Within SevenNet-l3i5 (machine-learned potential), TiAu₂Ga [P4/mmm, No. 123] (remark: doubtful: it relaxed to a cell whose proportions differ from the given one's by over 8%) is found to have a mean atomic volume of 17.4 A^3/atom.

Within PET-OMAD-S+D3(BJ) (machine-learned potential), C₈H₁₀ClN₃O [P-1, No. 2] (remark: doubtful: it relaxed to a cell whose proportions differ from the given one's by over 8%) is found to have a lowest q = 0 optical phonon frequency ν_opt (minus sign if imaginary) of 49.55 cm⁻¹.

UIrGa₅ [P4/mmm, No. 123] (+1.5% uniaxial strain parallel to [100]) was studied in DFT (PBEsol), where its mean atomic volume equals 17.6 A^3/atom. Experimentally, unstrained UIrGa5 (P4/mmm) has a volume of 17.96 Å³/atom (diffraction).

Within rev-vdW-DF2, TaP [P-62m] is found to have a calculated band gap of 0.00 eV. Experiment gives TaP (I41md) a band gap of 0 eV (metallic, no gap).

Within DFT (r2SCAN), Ni₂Ti₃Cu₃Al₂ [Pm, No. 6] is found to have a ΔEf of -0.22 eV per atom.

BaSrAgSb [F-43m, No. 216] was studied in DFT (r2SCAN), where its ΔEf equals -0.83 eV per atom.

Within PET-OMat-S (machine-learned potential), HfV3Cd2C2 [P3m1] is found to have a mean atomic volume of 14.6 A^3/atom.

Within DFT (PBEsol), KClF₆ [R-3m, No. 166] (-0.8% biaxial strain parallel to (11-20)) is found to have a strain energy of 0.448 meV atom⁻¹ and a mean in-plane stress σ∥ (positive = tensile) of -0.264 GPa.